First-principles data

r2SCAN meta-GGA run on NbCo₂NiSi₂ (space group Pmn2₁) finished: N(E) within ~0.4 eV of EF = 0.693 states/eV per atom
PET-OMAD-S (machine-learned potential) run on Li₂PbIn (space group P4/mmm) finished: B0 = 33 GPa
rev-vdW-DF2 run on HfZrSnSe6 (space group P3m1) finished: formation enthalpy = -1.02 eV/atom
HSE06 hybrid DFT run on W₂TeSe₃, atomically thin sheet (remark: doubtful) finished: electron affinity = 3.65 eV
DFT-LDA run on KRbSn2O3 (space group R-3m), -0.8% biaxial strain in the (0001) plane finished: volume = 20.5 A^3/atom
PET-OMAD-S (machine-learned potential) run on CdIn (space group Pm3̄m) finished: volume = 23.9 A^3/atom
DFT (PBEsol) run on CaGa₂H₂ (space group P3̄m1), on the lattice of BaGa2H2 finished: N(E) within ~0.2 eV of EF = 0.058 states/eV per atom
r2SCAN meta-GGA run on AlB2-type ThAl₂, -1.2% uniaxial strain along [0001] finished: volume = 23.3 A^3/atom; vs experiment: unstrained ThAl2 (P6/mmm): volume 23.13 Å³/atom (diffraction)